DFT (LDA) run on Pb₂Cd₂SnSe₅ (#166), (010) slab, 8.4 Å thick film finished: electron affinity χ = 4.05 eV
TASK run on URuAl (#189), neutral ruthenium monovacancy (next to 6 Al and 3 U), supercell size: 27 atoms finished: electronic density of states near the Fermi level (within about 0.4 eV) = 1.244 states/eV per atom, spin polarization near the Fermi level = 51.69 %, total magnetic moment per cell = 19.38 μ_B, largest atomic spin magnetic moment = 2.238 μ_B
DFT-r2SCAN run on UFe₂B₆ (#71), nickel-for-iron substitution, 25% Ni substitution finished: electronic density of states near the Fermi level (within about 0.4 eV) = 0.503 states/eV per atom, spin polarization near the Fermi level = 27.76 %, total magnetic moment per cell = 5.559 μ_B, largest atomic spin magnetic moment = 1.751 μ_B
MEAM (force field) run on MnCo (P-3m1), (10-10) surface, 4.2 Å film finished: specific surface energy = 1.64 J/m²
PET-OMat-S (machine-learned potential) run on Hf₂Ni₄ZnAl (#164) finished: formation enthalpy = -0.55 eV atom⁻¹
DFT (LDA) run on Sc₃RhIn₃Sn₂ (#157) finished: electronic density of states near the Fermi level (within about 0.4 eV) = 0.487 states/eV per atom
vdW-DF-cx run on AlB₃N₃As (#6) finished: electronic density of states near the Fermi level (within about 0.4 eV) = 0.157 states/eV per atom
MVS run on rock-salt ZrN (Fm-3m) finished: electronic density of states near the Fermi level (within about 0.2 eV) = 0.322 states/eV per atom, ⟨v_F⟩ = 10.52 10⁵ m/s
HSEsol run on Zr₄WZn₃ (#123), (110) slab, 7.1 Å thick film (remark: doubtful: it includes the strain energy of another functional's geometry) finished: specific surface energy = 2.11 J/m²
DFT-HSE06 run on SrPtO₃ (#148) finished: formation enthalpy = -1.47 eV atom⁻¹
PBEsol+DMFT run on MgGeO₃ ilmenite, cobalt-for-magnesium substitution, 25% Co substitution finished: largest paramagnetic-state d-shell local moment at long times = 2.877 μ_B, maximum instantaneous local moment of a d shell = 2.900 μ_B
r2SCAN+D3(BJ) run on Mo₃S₂Se₄ (#8), nanosheet, layer number N = 1 finished: mean nearest-neighbour distance = 2.457 angstrom, distance between the outermost atomic planes = 3.386 angstrom, length of lattice vector a = 3.259 angstrom, cell parameter along the b axis = 16.92 angstrom
DFT-HSE06 run on Hf₂ZrS₄Se₂, vanadium-for-zirconium substitution in a sheet, on 1 of 4 sublattice sites finished: IP = 6.66 eV
DFT-PBEsol run on MgCd2HgSe4 (I-42m) finished: length of lattice vector a = 6.045 angstrom, unit cell dimension c = 12.15 angstrom, density = 5.725 g/cm^3, mean nearest-neighbour distance = 2.597 angstrom, mean Cd–neighbor distance (4 nearest neighbors) = 2.628 angstrom
DFT-HSE06 run on CsLiPbSe2 (C2/m), (001) surface, 9.8 Å film finished: calculated min. direct gap = 2.229 eV
PET-OMAD-S (machine-learned potential) run on La₂WMoC₃ (#8) (remark: without LO-TO splitting) finished: highest-frequency Γ mode without LO–TO splitting = 698 cm^-1
DFT-PBEsol run on VOF₂ (#1), scandium-for-vanadium substitution (site 4 of 4), on 1 of 12 sublattice sites finished: total magnetic moment per cell = 10 μ_B, largest atomic spin magnetic moment = 1.234 μ_B
r2SCAN+rVV10 run on stannite-type Cu₂CdSnS₄, palladium-for-copper substitution, on 1 of 8 sublattice sites (remark: doubtful) finished: total magnetic moment per cell = 0.407 μ_B, largest atomic spin magnetic moment = 0.178 μ_B
DFT-HSE06 run on HfTa2NbC4 (R3m), (11-20) surface, 4.8 Å film finished: workfunction = 3.88 eV
DFT (LDA) run on CsKPdH2 (I4mm), (110) surface, 6.0 Å film finished: electron affinity χ = 1.25 eV
DFT-r2SCAN run on VNi2Si3 (P-4m2) finished: length of lattice vector a = 3.784 angstrom, unit cell dimension c = 5.534 angstrom
SCAN run on Cs₃KNa₂P₃H₃ (#146) (remark: doubtful: it includes the strain energy of another functional's geometry) finished: formation enthalpy = -0.43 eV atom⁻¹
HSE12s run on Sb2SeTe2 (P21/m), sheet, 2 layers finished: calculated bandgap energy = 0.77 eV [observed: bulk Sb2SeTe2 (alloy, R-3m): band gap 0.24 eV (300 K, infrared transmission)]
r2SCAN+D3(BJ) run on ordered GaP₀.₅Sb₀.₅ (#1), cadmium-for-gallium substitution (site 4 of 6), on 1 of 12 sublattice sites (remark: doubtful: it includes the strain energy of another functional's geometry) finished: energy of substitution = 1.03 eV
DFT-r2SCAN run on BaOsF₆ (#166), (112̄0) slab, 11.3 Å thick film finished: specific surface energy = 0.26 J/m²
DFT-PBEsol run on Mo4Ge3Si5 (P4mm), neutral Si vacancy (site 5 of 5), 48-atom cell, from the pure elements finished: E_f = 3.06 eV
DFT-HSE06 run on ScHfTi₂Sb₂ (#107), (100) slab, 3.9 Å thick film finished: workfunction = 3.65 eV
vdW-DF-cx run on MgHf₂Ni₂ (#127), (100) slab, 14.4 Å thick film (remark: doubtful: it includes the strain energy of another functional's geometry) finished: specific surface energy = 2.21 J/m²
DFT-r2SCAN run on V4Pd (Fmmm), (100) surface, 9.2 Å film finished: electronic density of states near the Fermi level (within about 0.2 eV) = 1.207 states/eV per atom
DFT-PBEsol run on Ca₂Ag (#139), (100) slab, 5.5 Å thick film finished: specific surface energy = 0.78 J/m²
EAM (force field) run on Ta₈Ag (#139) finished: shear modulus (VRH average) = 63.38 GPa, E_VRH = 169.3 GPa, elastic stiffness c11 = 228.8 GPa, elastic stiffness c12 = 143.2 GPa, elastic stiffness c13 = 142.2 GPa, elastic stiffness c33 = 229.3 GPa
DFT-r2SCAN run on ordered Hg₀.₈Zn₀.₂Se₀.₄Te₀.₆ (#160), (112̄0) slab, 4.4 Å thick film finished: IP = 5.43 eV